DFT results

compound  symmetry  system  functional  remark  result  measured
rhombohedral TlLaSSe  R3m, no. 160  -  r²SCAN  -  atomic volume 30.9 Å³ per atom  -
trigonal elemental selenium  P3121, no. 152  Mn_{Se}, with 3.7% manganese  rVV10  doubtful: the moment doesn't fit the electron count, so bands are partly filled on this k-mesh  theoretical energy gap between occupied and unoccupied states 0.000 eV  -
rhombohedral ScKS2  R-3m, no. 166  P_{S}, substituted fraction x = 1/14  r²SCAN  -  substitution energy E_sub 3.41 eV  -
rhombohedral InHgAsSe  R3m, no. 160  Ti_{In}, substituted fraction x = 1/7  HSE  doubtful: it includes the strain energy of another functional's geometry  substitution energy E_sub -0.17 eV  -
trigonal Al2Zn2MgCa  P-3m1, no. 164  neutral Ca_{Mg}, 36-site supercell, all Δμ = 0 relative to the elemental phases  HSE  doubtful: it includes the strain energy of another functional's geometry  E_f -0.02 eV  -
Ni3Ti3GeSi2  -  slab model of the (10-10) surface, approximately 10 Å thick, indexed in the ordered unit cell, with Pb on the outermost Si sites  HISS  -  electronic DOS in a window of about ±0.2 eV centered on the Fermi energy 0.433 states/eV per atom  -
trirutile-type magnesium ditantalate  -  S_{O} (site 2 of 2), substituted fraction x = 1/24  HSE  -  theoretical max. energy gap near E_F 3.151 eV; theoretical energy gap between occupied and unoccupied states 3.151 eV  MgTa2O6 (P42/mnm): optical gap = 4.28 eV (at an unstated temperature, from the absorption edge in transmission, on a single crystal)
RuBiAs  P21/c  -  r2SCAN+SOC  -  theoretical band-gap energy 0.00 eV  -
orthorhombic Pd5Co  Cmmm, no. 65  -  PET-OMat-S (machine-learned potential)  -  bulk elastic modulus 155 GPa  -
melilite-type CuBa2Ge2O7  -  P_{O} (next to 2 Ge), substituted fraction x = 1/28  MS-B86bl  -  total spin moment per cell 5 μB; highest spin moment of any atom 0.673 μB  -
TiTaAl4  Cmcm  neutral H interstitial, 36-atom cell, from the pure elements  GGA-PBEsol  -  E_f 0.32 eV  -
monoclinic FrSeO2F  P21/m, no. 11  -  PET-MAD-S 1.6 (machine-learned potential)  doubtful: it relaxed to a cell whose proportions differ from the given one's by over 8%  atomic volume 24.4 Å³ per atom  -
trigonal CoSeS  P3m1, no. 156  ultrathin sheet, 3 monolayers  TM  -  electronic DOS in a window of about ±0.2 eV centered on the Fermi energy 0.619 states/eV per atom  -
Ag2O3  Fdd2  Ir substituting for Ag, 1 in 12  SOGGA  doubtful: it includes the strain energy of another functional's geometry  substitution energy E_sub -1.27 eV  -
tetragonal AlPtLaSi2  I4mm, no. 107  (100)-oriented surface, 8.7 Å thick film  rev-vdW-DF2  doubtful: it includes the strain energy of another functional's geometry  specific surface energy 1.20 J m⁻²  -
orthorhombic PdLa3  Cmcm, no. 63  neutral V_{La} (15-fold site), 24-site supercell  OFR2  -  electronic DOS in a window of about ±0.4 eV centered on the Fermi energy 1.387 states/eV per atom  -
tetragonal Ta2HfGe2  P4/mbm, no. 127  (100)-oriented surface, 10.4 Å thick film  vdW-DF3-opt2  -  work function φ 4.63 eV  -
monoclinic IrCs3F6  C2/m, no. 12  neutral O_{i}, 30-site supercell  r²SCAN  -  total spin moment per cell 2 μB  -
monoclinic TiZn2Ag4GeSe8  C2, no. 5  -  r²SCAN  -  atomic volume 24.9 Å³ per atom  -
rhombohedral Bi2AuK5  R-3m, no. 166  -  HSE  -  lattice constant a 6.064 Å; c-axis length 29.52 Å  -
tetragonal CoNb4As  P4/mcc, no. 124  -  r2SCAN+rVV10  -  ΔE_f -0.33 eV atom⁻¹  -
monoclinic NiMnLa2O6  -  (010)-oriented surface, 8.1 Å thick film  r2SCAN+rVV10  -  total magnetic moment per atom 0.50 μ_B/atom  -
orthorhombic AgCu5Ti4  Cmmm, no. 65  -  HISS  doubtful: the cell and its end members may not have kept one structure  ΔE_mix vs. I4/mmm Ti2Cu3 and I4/mmm Ti2Ag3 37.78 meV/atom  -
Ag2SeO4  Fddd  (001) surface, 15.7 Å film  BLYP+D3(BJ)  -  theoretical band-gap energy 0.80 eV  -